- In₃Ga₃SbAs₅ (space group Pmm2): r2SCAN formation energy -0.36 eV per atom
- Mg₃Zn₃SiO₈ (space group C2/m): r2SCAN (remark: without LO-TO splitting) highest phonon wavenumber at q = 0 (without LO–TO splitting) 651 cm^-1
- CoPtSe4 (space group P2/m): LDA N(E) within ~0.2 eV of E_F 0.354 states/eV per atom
- CaAuAs (space group P-62m): mBEEF formation energy -0.93 eV per atom
- Sr₂MgAl₂In (space group Cm): MACE-MPA-0 (machine-learned potential) bulk elastic modulus 36 GPa
- Mo₂WSe₆ (space group Cm): HSE06+D3 lowest zone-center optical phonon frequency (negative if imaginary) 118.5 cm^-1
- Nb₃Au₂ (space group I4/mmm): r2SCAN lattice parameter a 3.402 Å, c 15.29 Å, crystal density 12.63 g cm⁻³, average nearest-neighbor distance ⟨d_NN⟩ 2.845 Å [observed: a = 3.38, c = 15.18 Å (diffraction)]
- Li₂AlBS₄ (space group I4̄): WC (remark: without LO-TO splitting) highest phonon wavenumber at q = 0 (without LO–TO splitting) 648 cm^-1
- ordered Hf₀.₅Ti₀.₅Se₂ (space group Pmn2₁), same cell size and shape as HfTiS₄: WC N(E) within ~0.4 eV of E_F 0.342 states/eV per atom
- SrAuSF (space group P4/nmm): PBEsol lowest zone-center optical phonon frequency (negative if imaginary) -130.9 cm^-1
- InGaGe₂O₇ (space group Imma): r2SCAN+D3(BJ) direction-averaged optical dielectric constant 4.334, directionally averaged long-wavelength refractive index 2.082
- Al₂BP₂As (space group I4̄m2): r2SCAN calculated minimum direct band gap 1.131 eV
- Ca2ZnO3 (space group Cc): PBEsol (remark: doubtful) orientationally averaged effective hole mass (harmonic average) 3.485 m₀
- Ca₅P₈ (space group C2/m): PBEsol (remark: doubtful) direction-averaged optical dielectric constant 10.13, directionally averaged long-wavelength refractive index 3.183
- LaMnSi (space group P4/nmm), same cell size and shape as LaMnGe: HSE06 total magnetic moment per atom 1.31 μB/atom [observed: unstrained LaMnSi (PbFCl type, P4/nmm): saturation moment per atom 0.08 μB]
- CdHg₂MgS₄ (space group Cm): MACE-MPA-0 (machine-learned potential) Voigt–Reuss–Hill shear modulus 15.82 GPa, E_Hill 42.95 GPa, Poisson's ratio ν_H in the Hill approximation 0.357, v_L (polycrystal) 3.655 km s⁻¹, v_t (polycrystal) 1.722 km s⁻¹, Debye temperature derived from elastic moduli 195.0 K
- TaWNb₂P₄ (space group Fmm2): PET-OMat-S (machine-learned potential) V/N 15.7 Å3/atom
- Ba₂AlTaO₆ (space group Fm3̄m), +1% [001] uniaxial strain: r2SCAN lowest zone-center optical phonon frequency (negative if imaginary) 138.1 cm^-1, mean κ_lat (T = 300 K) 8.113 W m-1 K-1, phonon thermal conductivity κ_ph in the plane normal to c at room temperature 8.281 W m-1 K-1, phonon thermal conductivity along the c-axis at room temperature 7.776 W m-1 K-1, directionally averaged lattice thermal conductivity at room temperature without isotope scattering 8.143 W m-1 K-1
- Mg2SSe (space group P-4m2), +0.5% biaxial strain in the (100) plane: PBEsol calculated minimum direct band gap 2.649 eV
- Sc₂GaAlN₄ (space group P4/mmm): PBEsol (remark: without LO-TO splitting) highest phonon wavenumber at q = 0 (without LO–TO splitting) 725 cm^-1
- FeIr₂ (space group P3̄m1): PBEsol+DMFT calculated bandgap energy 0.00 eV
- Ruddlesden-Popper Ba2SnO4 (space group I4/mmm), -1% uniaxial strain along [001]: HSE06 V/N 16.3 Å3/atom [observed: unstrained Ba2SnO4 (I4/mmm): volume 16.17 Å³/atom (diffraction)]
- ZnTe (space group P4₂/mnm): PET-MAD-S 1.6+D3(BJ) (machine-learned potential) V/N 29.4 Å3/atom [observed: ZnTe (F-43m): volume 28.08 Å³/atom (diffraction)]
- Ba₃Sc₂Cu₂O₅S₂ (space group I4/mmm), -2.25% [001] uniaxial strain: r2SCAN average lateral strain 0.551 %